First-principles data

compound	symmetry	expt.	method	result
α-Mg3Bi2	P-3m1	a = 4.653, c = 7.39 Å (trigonal A-type rare earth oxide structure, powder XRD)	RPBE	cell length a 4.763 angstrom; c 7.514 angstrom
Cu2 S4 Sn1 Tl2	Ibam	a = 5.379, b = 11.268, c = 13.413 Å (175 K, diffraction, on the paper's own axes)	B3LYP	cell length a 5.597 angstrom; unit-cell edge length b 11.688 angstrom; c 13.954 angstrom
rock-salt ZrN	-	a = 4.56 Å (NaCl type)	vdW-DF3-opt2	cell length a 4.574 angstrom
layered LiVO2	R-3m	a = 2.83, c = 14.87 Å (O3)	AM05	cell length a 2.761 angstrom; c 14.942 angstrom
sigma-phase Ta2Al	-	a = 9.828, c = 5.232 Å (Nb2Al type)	revTPSS	cell length a 9.847 angstrom; c 5.165 angstrom
B3 Ni4	Pnma	a = 11.954, b = 2.982, c = 6.568 Å (diffraction, on the paper's own axes)	PBE0	cell length a 11.843 angstrom; unit-cell edge length b 2.960 angstrom; c 6.497 angstrom
F2 Hg1	Fm-3m	a = 5.55 Å (fluorite type (C1))	r2SCAN+rVV10	cell length a 5.521 angstrom
kagome CsTi3Bi5	-	-	r2SCAN	cell length a 5.802 angstrom; c 9.753 angstrom